Simulation summary

Within DFT-PBEsol, ZrTaNb2N4 (P4/mmm) is found to have an energy of formation of -1.36 eV per atom.
σ-Ta2Al (P42/mnm) (-1% uniaxial strain along [110]) was studied in DFT-PBEsol, where its density of states within about 0.4 eV of the Fermi level equals 0.624 states/eV per atom, its energy relative to the unstrained cell equals 1.433 meV/atom and its uniaxial stress, positive in tension equals -2.726 GPa.
β-K2Hg3Ge2S8 (+1.12% shear strain between [001] and [010]) was studied in PBE0@PBE, where its computed band gap equals 3.15 eV. In the lab, unstrained K2Hg3Ge2S8 (monoclinic, C2) shows a band gap of 2.7 eV.
Within DFT-PBEsol, pyrophanite (manganese metatitanate) (remark: doubtful: it includes the strain energy of another functional's geometry) is found to have an energy of formation of -2.40 eV per atom. Experiment gives it a formation enthalpy of -1355.6 kJ/mol, or -2.81 eV/atom (298 K).
Within DFT-PBE, LaLuAl2O6 (I-42m) (+3.6% uniaxial strain along [001]) is found to have a hole mass (harmonic mean over directions) of 0.931 m_e, an energy relative to the unstrained cell of 10.59 meV/atom and a uniaxial stress, positive in tension of 8.773 GPa.
NiCuAl (I4mm) (+1% biaxial strain in the (100) plane) was studied in DFT-PBEsol, where its lattice constant c equals 8.357 Å, its density equals 7.066 g/cm³, its mean distance to the nearest neighbour equals 2.452 Å, its shortest distance from Cu to its first shell of neighbours equals 2.495 Å and its longest distance from Cu to its first shell of neighbours equals 2.938 Å.
Within rSCAN, ordered Ba0.5Sr0.5MnO3 (P4/mmm) (remark: not the ground state) is found to have a density of states at the Fermi level of 0.170 states/eV per atom, a spin polarisation near the Fermi level of -52.18 % and a largest spin moment on one atom of 2.771 μB.
PbHg2ZnTe4 (P1) was studied in MACE-MPA-0 (machine-learned potential), where its highest zone-centre vibration of the computed cell equals 166.6 cm⁻¹ and its energy relative to the Pmm2 order equals 2.810 meV/atom.
ordered VW0.5Mo0.5S4 (Pmm2) (+1.5% biaxial strain in the (010) plane, other dimensions held) was studied in PBE+D3(BJ) (remark: doubtful), where its density of states within about 0.4 eV of the Fermi level equals 0.456 states/eV per atom.
Within DFT-r2SCAN, NaAuCl2 (P4/mmm) (on the lattice of NaAgCl2) is found to have a mean distance to the nearest neighbour of 2.773 Å and a mean distance from the Au site to its 6 nearest neighbours of 2.777 Å.
Within PET-OMAD-S (machine-learned potential), calcium hydride chloride (P63/mmc) is found to have a volume of 16.4 Å³ per atom. In experiments on CaHCl (P4/nmm), the volume is 16.96 Å³/atom (diffraction).
Within DFT-PBEsol, CdMnO2 (R-3m) (-1.2% biaxial strain in the (0001) plane) is found to have a mean Fermi velocity of 2.363 10⁵ m/s and a largest spin moment on one atom of 4.326 μB.
Within DFT-PBE, Hf2ZrMoN4 (P4mm) (on the lattice of Hf2TiMoN4) is found to have a density of states within about 0.2 eV of the Fermi level of 0.440 states/eV per atom.
CdS (P63mc) was studied in HSE06@PBE, where its computed band gap equals 2.05 eV. In the lab, CdS (phase not stated) shows a band gap of 2.4 eV (direct, bulk).
AgIn3 (P-6m2) was studied in DFT-PBE, where its energy of formation equals 0.03 eV per atom.
Nb3V2N5 (R-3m) was studied in PET-OMat-S (machine-learned potential) (remark: without LO-TO splitting), where its top optical phonon equals 540 cm⁻¹.
Within PBE+D3(BJ), Sn2SSe3 (P-3m1) (+1% biaxial strain in the (0001) plane) is found to have a hole mass (harmonic mean over directions) of 0.549 m_e, an energy relative to the unstrained cell of 1.763 meV/atom and a mean in-plane stress, positive in tension of 1.137 GPa.
Na4Au2CS (Amm2) was studied in PBE+D3(BJ), where its energy of formation equals -0.17 eV per atom.
Within DFT-r2SCAN, ordered Mg0.5Zn0.5O (C2/m) (+1% uniaxial strain along [010]) is found to have a longest distance from Zn to its first shell of neighbours of 2.145 Å and a mean transverse strain of -0.243 %.
ordered In0.25Ga0.5Al0.25Sb (Pmm2) was studied in DFT-PBEsol, where its shear modulus (Hill average) equals 27.18 GPa, its Young's modulus (Hill average) equals 69.05 GPa, its Poisson's ratio (Hill average) equals 0.270, its Vickers hardness (empirical estimate) equals 4.104 GPa and its longitudinal speed of sound in a polycrystal equals 4.042 km/s.
Within DFT-PBEsol, rutile GeO2 (P42/mnm) (-1% biaxial strain in the (001) plane) is found to have an energy relative to the unstrained cell of 2.549 meV/atom and a mean in-plane stress, positive in tension of -4.051 GPa.
ZrZnP (P-62m) (+1.2% uniaxial strain along [0001]) was studied in DFT-PBE, where its lattice constant a equals 6.714 Å, its lattice constant c equals 3.747 Å, its density equals 6.388 g/cm³, its mean distance to the nearest neighbour equals 2.546 Å, its shortest distance from Zn to its first shell of neighbours equals 2.515 Å and its longest distance from Zn to its first shell of neighbours equals 2.566 Å.
Co2NiCu2Al5 (P4mm) (+1.5% biaxial strain in the (001) plane) was studied in DFT-PBEsol, where its strain normal to the (001) plane equals -1.780 %.
Within DFT (LDA), β-manganese(IV) oxide (P42/mnm) (-1% biaxial strain in the (001) plane) is found to have a density of states within about 0.2 eV of the Fermi level of 0.246 states/eV per atom and a largest spin moment on one atom of 2.575 μB. Measurements on unstrained MnO2 (P42/mnm) find an ordered moment of 2.34 μB (for Mn).
GeSi5 (Pmma) (at 4.5 GPa) was studied in DFT-r2SCAN (remark: without LO-TO splitting), where its top optical phonon equals 532 cm⁻¹.
Within MACE-MPA-0 (machine-learned potential), Sr2HfZrO6 (P4/mcc) is found to have a highest zone-centre vibration of the computed cell of 778.6 cm⁻¹ and an energy relative to the I4/m order of 0.417 meV/atom.
Zn2Ga2O5 (P63/mmc) (on the lattice of Zn2In2O5) was studied in DFT-PBE (remark: doubtful), where its hole mass (harmonic mean over directions) equals 2.671 m_e.
Within DFT-PBE, Nb3CN2 (Immm) is found to have a volume of 11.0 Å³ per atom.
Na2AlBZrO6 (R3m) was studied in DFT-PBE, where its volume equals 13.3 Å³ per atom.
Within SevenNet-0 (machine-learned potential), NaSnN (P63mc) is found to have an energy of formation of -0.07 eV per atom.
Sc5InAlN7 (Cm) (-1.6% biaxial strain in the (001) plane) was studied in DFT-PBEsol, where its volume equals 10.8 Å³ per atom.
Within PBE+U, SrV2Al2O7 (P1) is found to have a volume of 14.3 Å³ per atom.